Simulation summary

formula; space group; case; method; remark; result; experimental value
Al3BP3Sb; P3m1; -; DFT-PBEsol; without LO-TO splitting; ω_max(Γ) 532 cm^-1; -
Zn6S3SeTe2; P3m1; -; DFT-r2SCAN; -; E_form -0.76 eV/atom; -
ZnAgSr2; P4/mmm; -; DFT (LDA); -; E_form -0.19 eV/atom; -
MgRh; R-3m; -; DFT-PBEsol; -; K_0 129 GPa; -
Cu4TiLi; F-43m; at the lattice parameters of LiZrCu4; DFT-r2SCAN; without LO-TO splitting; ω_max(Γ) 328 cm^-1; -
Zr3ScO; Pm-3m; -; DFT-PBEsol; -; volume per atom 18.2 Å³/atom; -
GaInS3; Cmc21; -1% [100] uniaxial strain; rVV10; -; softest optical mode frequency at q = 0 (negative if unstable) 39.29 cm^-1; -
PtSnS2Se2; P-3m1; +1% biaxial strain parallel to (0001); rVV10; -; volume per atom 22.8 Å³/atom; -
ordered Cd0.75Hg0.25F2; Pm; -; DFT-PBEsol; -; "polycrystalline shear wave velocity 1.693 km s⁻¹; θ_D^el 246.0 K"; -
CsO3; P21; on the lattice of RbO3; r²SCAN+rVV10; -; electronic density of states near the Fermi level (within about 0.2 eV) 0.928 states/eV per atom; -
MgO2; Cmcm; -; OFR2; -; volume per atom 10.0 Å³/atom; -
HgAuCsTe2; Cmme; -; vdW-DF-cx; -; E_form -0.46 eV/atom; -
Al2Pt5Y; I4/mmm; -; PET-OMat-S (machine-learned potential); without LO-TO splitting; ω_max(Γ) 338 cm^-1; -
CaF2-type Al2Pt; -; -; DFT (LDA); -; volume per atom 16.8 Å³/atom; volume 17.20 Å³/atom (diffraction)
BaLiAs; P63/mmc; -; GW (G0W0@HSE06); -; calculated energy band gap 1.82 eV; -
LaCaS2; P4/mmm; -; DFT-r2SCAN; -; θ_D^el 369.1 K; -
Ni2LaPO; Cmcm; -; DFT-HSE06; -; volume per atom 13.6 Å³/atom; -
ZrAl3-type InPd3; -; +2% biaxial strain parallel to (100); DFT-r2SCAN; doubtful: the average over energy may be far from the value at the Fermi level itself, and can even change the other way; electronic density of states near the Fermi level (within about 0.2 eV) 0.336 states/eV per atom; -
Mg3ZnTi2O8; R-3m; -; DFT-PBEsol; without LO-TO splitting; ω_max(Γ) 761 cm^-1; -
Zn4SSe2Te; I-42m; -; PET-OMAD-S (machine-learned potential); -; E_form -0.63 eV/atom; -
AlN; R3m; -; PET-OMat-S+D3(BJ) (machine-learned potential); -; "average κ_L at room temperature 224.1 W m⁻¹ K⁻¹; 300 K lattice thermal conductivity (LTC) transverse to the c axis 247.7 W m⁻¹ K⁻¹; phonon thermal conductivity along the c-axis at room temperature 176.8 W m⁻¹ K⁻¹; isotopically pure lattice thermal conductivity κ_pure at room temperature, averaged over x, y and z 224.3 W m⁻¹ K⁻¹"; "AlN (P63mc): thermal conductivity 260 W/(m K) (substrate ceramic), thermal conductivity 170 W/(m K) (manufacturer's data); AlN (phase not stated): thermal conductivity 180 W/(m K) (ceramic, sintered with 8% Y2O3, yttrium aluminate second phase)"
rock-salt YN; Fm-3m; +1.5% biaxial strain in the (001) plane; vdW-DF; -; "strain energy per atom 6.587 meV atom⁻¹; mean biaxial stress (tension positive) 4.562 GPa"; -
In4GaP5; I-4; -1.5% uniaxial strain along [100]; DFT-HSE06; -; "unit cell dimension c 5.849 Å; mass per unit volume 4.654 g/cm^3; average nearest-neighbor distance 2.459 Å; smallest first-neighbour distance of gallium 2.378 Å; d_max from Ga to its first coordination shell 2.382 Å; average strain perpendicular to the loading direction 0.486 %"; -
Hf2CSn MAX phase; -; sheared by +6.75% between the [1-100] and [0001] axes; r²SCAN+SOC; -; electronic density of states near the Fermi level (within about 0.2 eV) 0.364 states/eV per atom; -
Hg2SiSeS3; P1; -; DFT-r2SCAN; without LO-TO splitting; ω_max(Γ) 505 cm^-1; -
Ag2O3; Fdd2; +3% uniaxial strain along [001]; AM05; -; "strain energy per atom 0.795 meV atom⁻¹; applied uniaxial stress (σ > 0 for tension) 0.890 GPa"; -
NbNiSn; F-43m; at 3 GPa; DFT (LDA); -; "electronic density of states near the Fermi level (within about 0.2 eV) 1.194 states/eV per atom; average band velocity magnitude at E_F 2.362 10⁵ m/s"; -
SrPdAuSi2; I-4m2; -; vdW-DF2; -; E_form -0.49 eV/atom; -
Sc2C; I41/amd; at the lattice parameters of Sc2O; DFT-PBEsol; -; "electronic density of states near the Fermi level (within about 0.2 eV) 0.748 states/eV per atom; direction-averaged ω_p 2.637 eV; unscreened plasma energy in the basal plane 2.734 eV; c-axis unscreened plasma energy 2.433 eV; orientationally averaged ρλ figure of merit 17.19 10⁻¹⁶ Ω m²; ab-plane ρ × λ 15.27 10⁻¹⁶ Ω m²"; -
Cd6HfO8; Fm-3m; -; r²SCAN+D3(BJ); doubtful; total (electronic + ionic) dielectric constant 14.9; -
AlHfC2; P4/mmm; -; DFT-PBEsol; -; E_form -0.08 eV/atom; -
TiTeSe2S2; P-1; on the lattice of HfTeSe2S2; PBEsol+DMFT; -; "largest persistent d-electron local moment in the paramagnet 0.082 μ_B; largest instantaneous d-shell magnetic moment 1.460 μ_B"; -